{"compound": "CaRh2P2", "space_group": "P3221, No. 154", "method": "r²SCAN", "electron effective mass for density of states calculations [m₀]": 0.45, "effective density of states in the conduction band at 300 K [per cm³]": 7.6e+18, "splitting between the lowest and second-lowest conduction bands [eV]": 0.33, "hole eff. mass [m₀]": 1.1, "hole density-of-states effective mass [m₀]": 4.3, "Nv at 300 K [per cm³]": 2.3e+20}
{"compound": "C4H14N12O2", "space_group": "P21/c, No. 14", "measured": "volume 8.35 Å³/atom (173 K, diffraction)", "method": "r2SCAN+rVV10", "V/N [Å³/atom]": 7.9}
{"compound": "KPr(SeO4)2", "space_group": "P21/c, No. 14", "method": "r²SCAN", "elastic stiffness C44 [GPa]": 26.8, "elastic stiffness C55 [GPa]": 25.9, "elastic stiffness C66 [GPa]": 22.4, "elastic stiffness C15 [GPa]": 0.0, "elastic stiffness C25 [GPa]": -2.1, "elastic stiffness C35 [GPa]": 7.0}
{"compound": "PbCo(SO4)2", "space_group": "C2/m", "method": "r2SCAN+U", "shortest S–O bond length [Å]": 1.45, "shortest Co–O bond length [Å]": 2.05, "shortest Pb–O bond length [Å]": 2.60}
{"compound": "Pd6BiSb", "space_group": "Pmma, No. 51", "method": "r²SCAN", "σ_abs/V for a small spherical nanoparticle in water at λ = 400–700 nm [μm²/μm³]": 19, "σ_abs/V for a small spherical nanoparticle in water at λ = 700–1350 nm [μm²/μm³]": 4.9}
{"compound": "CeZrV2O6", "space_group": "R3, No. 146", "method": "r2SCAN+U", "electron effective mass for density of states calculations [m₀]": 34, "effective density of states in the conduction band at 300 K [per cm³]": 4.9e+21, "gap to the next-higher conduction band in the same spin channel [eV]": 0.90, "hole density-of-states effective mass [m₀]": 34, "Nv at 300 K [per cm³]": 5e+21, "spacing between the uppermost valence band and the next one of like spin [eV]": 0.30}
{"compound": "Sr2Cu2Ag", "space_group": "Immm", "method": "r²SCAN", "average partial charge on strontium by Bader partitioning [e]": 1.25, "average partial charge on copper by Bader partitioning [e]": -0.78, "average partial charge on silver by Bader partitioning [e]": -0.94}
{"compound": "Mg5NiO6", "space_group": "C2/m, No. 12", "method": "r2SCAN+U", "spacing between the uppermost valence band and the next one of like spin [eV]": 0.00}